Computed values

r2SCAN gives cubic Nb6FeAl [Pm-3, cubic] a calculated band gap of 0.0 eV.
HSE06 gives tetragonal Na5CoO2Se [P4/mmm, tetragonal] a calculated band gap of 2.7 eV.
G0W0 with spin-orbit coupling predicts that monoclinic Ba2ThZrO6 [C2/m, monoclinic] has a calculated band gap of 5.7 eV.
r2SCAN+rVV10 predicts that tetragonal Nb4SiSb2 [I4/mcm, tetragonal] has a calculated band gap of 0.0 eV.
r2SCAN+U gives monoclinic KBaGdMo3O12 [Cc, monoclinic] a calculated band gap of 4.0 eV.
HSE06 predicts that monoclinic NaBiO2 [C2/c, monoclinic] has a calculated band gap of 1.9 eV.
Measurements on AlF3 (R-3c) find a band gap of 11.0 eV (approximate value). HSE06 gives ReO3-type AlF3 a calculated band gap of 10.2 eV.
evGW0 predicts that tilasite (CaMg(AsO4)F) has a calculated band gap of 8.2 eV.
HSE06 gives hexagonal SrIn2P2 [P6_3/mmc, hexagonal] a calculated band gap of 1.0 eV.
an optimally tuned hybrid with spin-orbit coupling predicts that PbFCl-type SrClF has a calculated band gap of 9.4 eV.
Experimentally, Cu2ZnGeSe2S2 (alloy, I-4) has a band gap of 1.69 eV (film, external quantum efficiency edge). HSE06 predicts that monoclinic Cu2ZnGeSe2S2 [C2, monoclinic] has a calculated band gap of 1.3 eV.
HSE06 gives tetragonal Gd2AsO5 [P4/n, tetragonal] a calculated band gap of 4.2 eV.
PBEsol predicts that Heusler ScNi2In has a calculated band gap of 0.0 eV.
When Sb2S3 (Pnma) is measured, the band gap is 1.62 eV. HSE06+D3 predicts that orthorhombic Sb2S3 [Pnma, orthorhombic] has a calculated band gap of 1.7 eV.
HSE06 gives orthorhombic Nd3NSe3 [Pnma, orthorhombic] (remark: 4f levels left out) a calculated band gap of 1.8 eV.
HSE06+D3 predicts that In2ZrF6 [P-3m1] has a calculated band gap of 1.8 eV.
DD-RSH-CAM with spin-orbit coupling gives monoclinic Ag2ZnSiO4 [Pc, monoclinic] a calculated band gap of 3.6 eV.
HSE06 predicts that triclinic ReTe2 [P-1, triclinic] has a calculated band gap of 0.9 eV.
Experimentally, Zn2SiO4 (willemite, R-3) has a band gap of 5.4 eV. r2SCANh predicts that Zn2SiO4 phase IV has a calculated band gap of 4.3 eV.
DD-RSH-CAM with spin-orbit coupling gives tetragonal LiMg2InTe4 [I-42m, tetragonal] a calculated band gap of 3.0 eV.
Experimentally, Ba2YInTe5 (Cmc21) has a band gap of 1.36 eV (powder, diffuse reflectance). r2SCAN+rVV10 gives orthorhombic Ba2YInTe5 [Cmc2_1, orthorhombic] a calculated band gap of 1.1 eV.
DD-r2SCANH with spin-orbit coupling gives triclinic Cd2P2O7 [P-1, triclinic] a calculated band gap of 6.7 eV.
r2SCAN gives TiAl3-type HfGa3 a calculated band gap of 0.0 eV.
r2SCAN gives La2MgMnO6 [P21/c] a calculated band gap of 3.0 eV.
r2SCAN+rVV10 predicts that cubic PrBi [Fm-3m, cubic] (remark: 4f levels left out) has a calculated band gap of 0.0 eV.
r2SCAN+rVV10 gives monoclinic BiSbTe3 [P2/m, monoclinic] a calculated band gap of 0.5 eV.
DD-RSH-CAM with spin-orbit coupling predicts that trigonal Ca2In2S5 [P-3m1, trigonal] has a calculated band gap of 2.2 eV.
Measurements on HoFeO3 (Pnma) find an optical gap of 2.07 eV (taking the gap as direct, at room temperature, from a Tauc plot of absorbance, on a polycrystal). HSE06 gives HoFeO3 [Pnma] (remark: 4f levels left out) a calculated band gap of 3.6 eV.
As measured, SnS2 (berndtite, P-3m1) has a band gap of 2.1 eV. HSE06 gives SnS2 [P21/c] a calculated band gap of 3.1 eV.
HSEsol gives tetragonal NaZn2InTe4 [I-42m, tetragonal] a calculated band gap of 1.9 eV.
HSE06 gives tetragonal Lu2PtN2 [I4/mmm, tetragonal] a calculated band gap of 0.0 eV.
HSE06 gives trigonal InSnO3 [P-31m, trigonal] a calculated band gap of 2.4 eV.